{"formula": "wurtzite CdS", "sg": "P63mc", "xc": "r²SCAN", "remark": "without LO-TO splitting", "ω_max(Γ) [1/cm]": 295, "lab value": "CdS (F-43m): highest zone-centre phonon = 246 cm⁻¹ (film, 4.1 nm, 100 K, in situ resonant Raman)"}
{"formula": "Pb2ScTaS6", "sg": "C2/m", "xc": "PBE", "mean atomic volume [Å³/atom]": 23.1}
{"formula": "ScGaO3", "sg": "R32", "xc": "MACE-MPA-0 (machine-learned potential)", "elastic stiffness coefficient c44 [GPa]": 68.34, "Poisson's ratio νH in the Hill approximation": 0.311, "longitudinal wave speed cL in a polycrystal [km s⁻¹]": 7.536, "transverse acoustic velocity vT in polycrystalline form [km s⁻¹]": 3.943, "elastic Debye temperature θD [K]": 590.6}
{"formula": "C3Ge2Si3", "sg": "Cmm2", "case": "+0.75% biaxial strain in the (001) plane", "xc": "HSE06", "theoretical direct gap Eg,dir [eV]": 0.425}
{"formula": "GeMgO4Zn", "sg": "I212121", "xc": "PBEsol+D3", "remark": "doubtful", "hole effective mass (harmonic mean over directions) [m0]": 3.073}
{"formula": "CsCl-type AuZn", "case": "+2% biaxial strain in the (001) plane", "xc": "PBEsol", "density of states within about 0.2 eV of the Fermi energy [states/eV per atom]": 0.236, "average Fermi velocity [10⁵ m/s]": 14.56, "mean in-plane stress σ∥ (positive = tensile) [GPa]": 0.291}
{"formula": "barium titanate", "sg": "Amm2", "case": "-2.4% biaxial strain in the (001) plane", "xc": "PBEsol", "longest O–X distance (X = first-shell neighbor) [Å]": 1.942, "lattice strain Δd/d0 of the (001) planes [%]": 1.425}
{"formula": "CdTe4Zn3", "sg": "P3m1", "case": "+1.2% biaxial strain in the (0001) plane", "xc": "PBEsol", "remark": "without LO-TO splitting", "ω_max(Γ) [1/cm]": 190}
{"formula": "SeTeW", "sg": "P-3m1", "xc": "LDA", "lowest ω_opt(Γ) (< 0 if imaginary) [1/cm]": 27.35}
{"formula": "BAlSb2", "sg": "P3m1", "xc": "PBEsol", "remark": "without LO-TO splitting", "ω_max(Γ) [1/cm]": 541}
{"formula": "ruthenium dioxide", "sg": "Fm-3m", "xc": "PBEsol", "ΔEf [eV atom⁻¹]": -0.94, "lab value": "RuO2 (tetragonal, P42/mnm): formation enthalpy = -305 kJ/mol (298 K)"}
{"formula": "lanthanum dititanate pyrochlore", "case": "+2% biaxial strain in the (001) plane", "xc": "r²SCAN", "conduction-band effective mass [m0]": 0.95}
{"formula": "sodium niobate", "sg": "Amm2", "xc": "GW (G₀W₀@PBE)", "theoretical bandgap [eV]": 3.42, "lab value": "NaNbO3 (Pbcm): band gap = 3.4 eV (approximate typical value)"}
{"formula": "Li2NbO6Ta", "sg": "R-3", "case": "-1.5% biaxial strain in the (0001) plane", "xc": "PBEsol", "a [Å]": 5.089, "unit-cell edge length c [Å]": 13.88, "crystal density [g cm⁻³]": 6.142, "⟨dNN⟩ [Å]": 1.960, "distance from lithium to the closest atom in its first coordination shell [Å]": 1.955, "longest Li–X distance (X = first-shell neighbor) [Å]": 1.955}
{"formula": "Fe7Co", "sg": "P2/m", "xc": "MACE-MPA-0 (machine-learned potential)", "incompressibility [GPa]": 212}
{"formula": "O5SnW", "sg": "Pm", "xc": "HSE06@PBE", "theoretical bandgap [eV]": 2.08}
{"formula": "Al2GaN3", "sg": "P3m1", "xc": "PET-MAD-S 1.6 (machine-learned potential)", "incompressibility [GPa]": 193}
{"formula": "ClPZr", "sg": "P3m1", "case": "+2.4% biaxial strain in the (0001) plane", "xc": "HSE06", "theoretical bandgap [eV]": 2.49}
{"formula": "COSnSr", "sg": "P3m1", "xc": "rev-vdW-DF2", "lowest ω_opt(Γ) (< 0 if imaginary) [1/cm]": 80.74}
{"formula": "Al7Fe5Lu", "sg": "Imm2", "xc": "PBE", "ΔEf [eV atom⁻¹]": -0.40}
{"formula": "TiRuPtAl", "sg": "P4mm", "xc": "SevenNet-l3i5 (machine-learned potential)", "lowest ω_opt(Γ) (< 0 if imaginary) [1/cm]": 86.67}
{"formula": "AlAsIn3Sb3", "sg": "R3m", "xc": "PET-OMat-S (machine-learned potential)", "ΔEf [eV atom⁻¹]": 0.01}
{"formula": "CGe2Pb3", "sg": "P3m1", "xc": "PET-OMat-S (machine-learned potential)", "incompressibility [GPa]": 42}
{"formula": "GeS2Sb2Te2", "sg": "Cm", "xc": "MACE-MPA-0 (machine-learned potential)", "ΔEf [eV atom⁻¹]": -0.09}